Compound	Space group	Case	expt.	Theory	Remark	Result
In$_{2}$AlSb$_{3}$	No. 9	-	-	DFT (PBEsol)	-	density 5.262 g/cm³; mean distance to the nearest neighbour 2.720 Å; lattice constant a 7.831 Å; lattice constant b 13.57 Å; lattice constant c 7.833 Å; β of the conventional cell 109.4 °
LaFe$_{4}$P$_{12}$	No. 204	under uniaxial strain of -0.8% in the [111] direction	unstrained LaFe4P12 (Im-3): volume = 14.13 Å³/atom (diffraction)	PET-OMAD-S (machine-learned potential)	-	volume 14 Å³ per atom
ZrWO5	Pm	-3% biaxial strain in the (100) plane	-	HSE06@PBE	-	calculated smallest direct gap 4.019 eV
Si$_{5}$Ge$_{2}$Sn$_{3}$	No. 8	+3% equibiaxial strain in (001)	-	DFT-LDA	-	volume 24 Å³ per atom
HfNiSi	No. 216	under uniaxial strain of +1.5% in the [001] direction	-	PET-OMat-S (machine-learned potential)	-	lowest optical phonon at the zone centre (negative if imaginary) 235.1 cm⁻¹
HfO2	P42/nmc	-3% biaxial strain in the (110) plane, other dimensions held	-	MACE-MPA-0 (machine-learned potential)	-	energy relative to the unstrained cell 30.00 meV/atom; mean in-plane stress, positive in tension -15.58 GPa
Ga$_{8}$As$_{7}$P	No. 156	-0.8% equibiaxial strain in (0001)	-	DFT-LDA	-	volume 21 Å³ per atom
beta-Si$_{3}$N$_{4}$	No. 176	-	Si3N4 (amorphous): electron mass = 0.5 m_e (film, approximate value)	PBE+D3	-	electron effective mass 0.50 electron masses
GaIn$_{3}$N$_{4}$	No. 215	-	-	revPBE	-	lowest optical phonon at the zone centre (negative if imaginary) 109.2 cm⁻¹
alpha-quartz SiO$_{2}$	No. 154	-1% equibiaxial strain in (0001)	-	non-SCC DFTB (tight binding)	-	energy relative to the unstrained cell 0.597 meV/atom; mean in-plane stress, positive in tension -0.795 GPa
VWSe$_{4}$	-	nanosheet, lattice fixed to that of MoWSe$_{4}$	-	DFT (PBEsol)	-	magnetic moment 0.1 μB per atom
CoNiSi$_{2}$	No. 123	-3.6% biaxial strain parallel to (100), zero out-of-plane strain	-	DFT (PBEsol)	-	mean distance to the nearest neighbour 2.338 Å; shortest distance from Co to its first shell of neighbours 2.332 Å; longest distance from Co to its first shell of neighbours 2.332 Å
cubic aluminum indium gallium antimonide (AlInGa₆Sb₈)	F4̄3m	+1% biaxial strain parallel to (110)	-	DFT (r2SCAN)	-	volume 30 Å³ per atom
zinc-blende GaSb	-	+1.5% equibiaxial strain in (001)	GaSb (F-43m): highest zone-centre phonon = 226 cm⁻¹ (by Raman scattering, on a bulk sample)	MACE-MPA-0 (machine-learned potential)	without LO-TO splitting	highest zone-center phonon 196 cm⁻¹
Sn$_{2}$GeSiO$_{8}$	No. 82	-	-	MACE-MPA-0 (machine-learned potential)	-	bulk modulus 191 GPa
PbSn$_{2}$Se$_{3}$	No. 164	under uniaxial strain of -3% in the [0001] direction	-	DFT (PBEsol)	-	calculated band gap 0.0 eV
Ca$_{4}$PNbS$_{8}$	No. 12	-	-	SevenNet-l3i5 (machine-learned potential)	-	volume 23 Å³ per atom
SnSi$_{7}$	No. 215	-1% equibiaxial strain in (001)	-	GFN1-xTB (tight binding)	-	lowest optical phonon at the zone centre (negative if imaginary) 64.87 cm⁻¹
Al$_{4}$SbAs$_{3}$	No. 215	under uniaxial strain of +1.5% in the [001] direction	-	SCAN	-	calculated smallest direct gap 1.001 eV
BaMoP2O8	C2/m	-	-	DFT-LDA	-	magnetic moment 0.2 μB per atom
δ-GaSe	P63mc	-	GaSe (P63mc): hole mass = 1.33 m_e (film, 2 layers, in the basal plane, room-temperature ARPES)	DFT-LDA	-	hole mass (harmonic mean over directions) 0.206 m_e
LiMgN	No. 131	-	-	SevenNet-l3i5+D3(BJ) (machine-learned potential)	-	formation energy -0.8 eV per atom
Tl$_{2}$TeI$_{6}$	No. 225	-	-	DFT (PBEsol)	-	electron effective mass 0.21 electron masses
Ga$_{4}$PAs$_{3}$	No. 38	+1.5% equibiaxial strain in (001)	GaP0.25As0.75 (alloy, F-43m): electron mass = 0.15 m_e (5.7e+18 carriers per cm³, 300 K, n-type, reflectivity and Faraday rotation)	DFT (PBEsol)	-	electron effective mass 0.04 electron masses